| compound | symmetry | system | theory | calculated band-gap energy [eV] | measured |
|---|---|---|---|---|---|
| PbWO4 | I41/amd | - | HSE06 | 4.9 | PbWO4 (I41/a): optical gap 4.3 eV (exciton peak from polarized reflectivity) |
| Al5BN5P | Cm, monoclinic | - | LDA | 0.8 | - |
| Al2GaN4Sc | Pm, monoclinic | Pm configuration, 46% heteroatomic pairs | DD-r²SCANH | 5.2 | - |
| Co2Al5 | P63/mmc | - | r2SCAN | 0.0 | - |
| Fe2Sn | P63/mmc, hexagonal | - | HSE06 | 0.0 | - |
| Mo2Se | P-3m1, trigonal | - | LDA | 0.0 | - |
| Li3LuAs2 | P-3m1 | - | HSE12 | 0.9 | - |
| CdHgMg4Se6 | P1, triclinic | - | HSE06 | 2.5 | - |
| CdIr2Sc4 | R-3m, rhombohedral | - | HSE03 | 0.0 | - |
| C4H4Cl2 | P-1, triclinic | external pressure of 6 GPa | rVV10 | 1.8 | - |
| BaGeO6Os | P312, trigonal | shear strain of +1.2% between the [1-100] and [11-20] directions | HSE06 | 1.5 | - |
| BLiSe2 | I-42d, tetragonal | uniaxial strain ∥ [001]: -1.5% | DD-r²SCANH | 3.2 | - |